DFT results

HSE run on orthorhombic perovskite YScO3, rhenium at the scandium position (Re_Sc), 1 in 8 finished: length of lattice vector a = 5.724 angstrom, lattice constant b = 7.854 angstrom, length of lattice vector c = 5.397 angstrom, doped-site bond distance d_avg, averaged over the 6 nearest neighbours = 2.087 angstrom, change in cell volume per atom = -0.532 %
r²SCAN run on MnCo3Al2 in P-3m1, silicon at the aluminum position (Si_Al) (site 3 of 3), 1 in 12 finished: length of lattice vector a = 4.002 angstrom, length of lattice vector c = 9.822 angstrom, doped-site bond distance d_avg, averaged over the 8 nearest neighbours = 2.393 angstrom, change in cell volume per atom = -0.538 %
r²SCAN run on vysotskite (PdS), nitrogen at the sulfur position (N_S), 1 in 16 finished: length of lattice vector a = 6.408 angstrom, length of lattice vector c = 6.617 angstrom, doped-site bond distance d_avg, averaged over the 4 nearest neighbours = 2.080 angstrom, change in cell volume per atom = -2.317 %
r²SCAN run on La2RuNi3Si4 in P-4m2 finished: length of lattice vector a = 4.065 angstrom, length of lattice vector c = 9.916 angstrom
r2SCAN+rVV10 run on Sb2Se2Te in R3m, beryllium at the antimony position (Be_Sb) (next to 3 Se and 3 Te), 12.5% Be finished: length of lattice vector a = 4.061 angstrom, length of lattice vector c = 29.61 angstrom, doped-site bond distance d_avg, averaged over the 6 nearest neighbours = 3.112 angstrom, change in cell volume per atom = -2.740 %
r2SCAN+D3(BJ) run on ordered SnS0.75Se1.25 in P3m1, arsenic at the selenium position (As_Se) (site 2 of 5), 1 in 15 finished: length of lattice vector a = 3.753 angstrom, length of lattice vector c = 24.57 angstrom, doped-site bond distance d_avg, averaged over the 3 nearest neighbours = 2.714 angstrom, change in cell volume per atom = -0.129 %
r²SCAN run on Ba6NO3F2 in C2/m finished: length of lattice vector a = 6.823 angstrom, lattice constant b = 11.85 angstrom, length of lattice vector c = 6.854 angstrom
r²SCAN run on TaNb2 in I4/mmm finished: length of lattice vector a = 3.303 angstrom, length of lattice vector c = 9.915 angstrom, density ρ = 11.26 g cm⁻³, ⟨d_NN⟩ = 2.852 angstrom, minimum nearest-neighbour distance = 2.843 angstrom
GGA-PBEsol run on Y3Ru3Zn8 in C2/m, manganese at the ruthenium position (Mn_Ru) (8-fold site), 1 in 6 finished: length of lattice vector a = 13.15 angstrom, lattice constant b = 8.886 angstrom, length of lattice vector c = 4.238 angstrom, doped-site bond distance d_avg, averaged over the 8 nearest neighbours = 2.534 angstrom, change in cell volume per atom = -0.252 %
r²SCAN run on CsClF2 in C2/m, Se substituting for Cl, 1 in 8 finished: length of lattice vector a = 8.454 angstrom, lattice constant b = 4.966 angstrom, length of lattice vector c = 5.568 angstrom, doped-site bond distance d_avg, averaged over the 2 nearest neighbours = 1.962 angstrom, change in cell volume per atom = 0.028 %
r²SCAN run on wurtzite ZnTe in P63mc, mercury at the zinc position (Hg_Zn), 1 in 18 finished: length of lattice vector a = 4.330 angstrom, length of lattice vector c = 7.128 angstrom, doped-site bond distance d_avg, averaged over the 4 nearest neighbours = 2.806 angstrom, change in cell volume per atom = 1.222 %
r²SCAN run on Ti6VRh5 in C2/m finished: length of lattice vector a = 4.324 angstrom, lattice constant b = 12.96 angstrom, length of lattice vector c = 6.261 angstrom
r²SCAN run on NbIr3 in Pm-3m finished: length of lattice vector a = 3.899 angstrom, density ρ = 18.75 g cm⁻³, ⟨d_NN⟩ = 2.757 angstrom, minimum nearest-neighbour distance = 2.757 angstrom; vs observed: a = 3.89 Å (L1_2), density = 18.8 g/cm³ (L12)
GGA-PBEsol run on Ba3SrNb2O9 in P-3m1 finished: length of lattice vector a = 5.899 angstrom, length of lattice vector c = 7.709 angstrom, density ρ = 5.928 g cm⁻³, ⟨d_NN⟩ = 2.157 angstrom, mean interatomic distance between niobium and its 3 nearest neighbouring atoms = 1.888 angstrom
r²SCAN run on orthorhombic LaInO3 in Pnma finished: length of lattice vector a = 5.957 angstrom, lattice constant b = 8.257 angstrom, length of lattice vector c = 5.736 angstrom, density ρ = 7.104 g cm⁻³, ⟨d_NN⟩ = 2.212 angstrom, mean interatomic distance between lanthanum and its 8 nearest neighbouring atoms = 2.629 angstrom; vs observed: a = 5.932, b = 8.214, c = 5.718 Å (powder XRD, on the paper's own axes)
r²SCAN run on Nb2C in P-3m1, Fe substituting for Nb, 1 in 18 finished: length of lattice vector a = 3.115 angstrom, length of lattice vector c = 4.948 angstrom, doped-site bond distance d_avg, averaged over the 3 nearest neighbours = 2.025 angstrom, change in cell volume per atom = -1.816 %
r²SCAN run on Ag2GaBO4 in I-4 finished: length of lattice vector a = 4.894 angstrom, length of lattice vector c = 7.507 angstrom
r²SCAN run on chalcopyrite AgGaSe2, cobalt at the silver position (Co_Ag), 1 in 8 finished: length of lattice vector a = 5.959 angstrom, length of lattice vector c = 11.06 angstrom, doped-site bond distance d_avg, averaged over the 4 nearest neighbours = 2.443 angstrom, change in cell volume per atom = -1.341 %
r2SCAN+D3(BJ) run on HfTaSSe3 in P3m1, Br substituting for S, 1 in 4 finished: length of lattice vector a = 3.630 angstrom, length of lattice vector c = 12.33 angstrom, doped-site bond distance d_avg, averaged over the 3 nearest neighbours = 2.844 angstrom, change in cell volume per atom = 2.688 %
GGA-PBEsol run on Fe in P6/mmm (remark: doubtful) finished: length of lattice vector a = 3.882 angstrom, length of lattice vector c = 2.371 angstrom, density ρ = 8.992 g cm⁻³, ⟨d_NN⟩ = 2.284 angstrom, mean interatomic distance between iron and its 11 nearest neighbouring atoms = 2.452 angstrom; vs observed: Fe (Fe I, Im-3m): density = 7.84 g/cm³
r²SCAN run on CaRhIn4 in Pmma, Sn substituting for In (next to 2 Ca, 8 In and 2 Rh), 1 in 16 finished: length of lattice vector a = 8.667 angstrom, lattice constant b = 4.299 angstrom, length of lattice vector c = 7.432 angstrom, doped-site bond distance d_avg, averaged over the 12 nearest neighbours = 3.157 angstrom, change in cell volume per atom = 0.216 %
r²SCAN run on Cu2CdGeS2Te2 in C2, chlorine at the tellurium position (Cl_Te), 1 in 8 finished: length of lattice vector a = 12.54 angstrom, lattice constant b = 5.825 angstrom, length of lattice vector c = 5.775 angstrom, doped-site bond distance d_avg, averaged over the 4 nearest neighbours = 2.687 angstrom, change in cell volume per atom = -0.436 %
r²SCAN run on Hf2RuSi2 in C2/m, cobalt at the ruthenium position (Co_Ru), 1 in 6 finished: length of lattice vector a = 9.910 angstrom, lattice constant b = 3.963 angstrom, length of lattice vector c = 9.409 angstrom, doped-site bond distance d_avg, averaged over the 4 nearest neighbours = 2.298 angstrom, change in cell volume per atom = -1.063 %
r²SCAN run on sulvanite-type Cu3VTe4 in P-43m, Zn substituting for Cu, 1 in 12 finished: length of lattice vector a = 5.932 angstrom, doped-site bond distance d_avg, averaged over the 4 nearest neighbours = 2.619 angstrom, change in cell volume per atom = 1.318 %
HSE run on antifluorite Li2O finished: length of lattice vector a = 4.572 angstrom; vs observed: a = 4.628 Å (antifluorite)
GGA-PBEsol run on Ir3Co11 in P-6m2, gold at the iridium position (Au_Ir) (site 1 of 2), 16.7% Au finished: length of lattice vector a = 2.574 angstrom, length of lattice vector c = 28.20 angstrom, doped-site bond distance d_avg, averaged over the 12 nearest neighbours = 2.664 angstrom, change in cell volume per atom = 1.043 %
GGA-PBEsol run on UPtGa5 in P4/mmm, aluminum at the gallium position (Al_Ga) (12-fold site), 20% Al (remark: not the ground state) finished: length of lattice vector a = 4.307 angstrom, length of lattice vector c = 6.678 angstrom, doped-site bond distance d_avg, averaged over the 12 nearest neighbours = 2.946 angstrom, change in cell volume per atom = -0.140 %
r²SCAN run on wurtzite InN in P63mc, Bi substituting for In, 1 in 18 finished: length of lattice vector a = 3.566 angstrom, length of lattice vector c = 5.773 angstrom, doped-site bond distance d_avg, averaged over the 4 nearest neighbours = 2.315 angstrom, change in cell volume per atom = 1.616 %
r²SCAN run on TiPtSi2 in Pmn21 finished: length of lattice vector a = 3.989 angstrom, lattice constant b = 5.658 angstrom, length of lattice vector c = 5.089 angstrom, density ρ = 8.649 g cm⁻³, ⟨d_NN⟩ = 2.543 angstrom, minimum nearest-neighbour distance = 2.513 angstrom
GGA-PBEsol run on Ge3PO4F3 in P1, S substituting for O (site 3 of 4), 25% S finished: length of lattice vector a = 4.638 angstrom, lattice constant b = 7.494 angstrom, length of lattice vector c = 7.011 angstrom, ⟨d_NN⟩ at the dopant site = 2.032 angstrom, change in cell volume per atom = 4.766 %
r²SCAN run on Cs2GeSb2 in C2/c, tin at the germanium position (Sn_Ge), 1 in 6 finished: length of lattice vector a = 10.86 angstrom, lattice constant b = 15.48 angstrom, length of lattice vector c = 7.276 angstrom, doped-site bond distance d_avg, averaged over the 4 nearest neighbours = 2.839 angstrom, change in cell volume per atom = 1.252 %
r²SCAN run on CsYZnSe3 in Cmcm, nitrogen at the selenium position (N_Se) (4-fold site), 1 in 18 finished: length of lattice vector a = 4.121 angstrom, lattice constant b = 16.09 angstrom, length of lattice vector c = 10.77 angstrom, doped-site bond distance d_avg, averaged over the 4 nearest neighbours = 2.171 angstrom, change in cell volume per atom = -2.602 %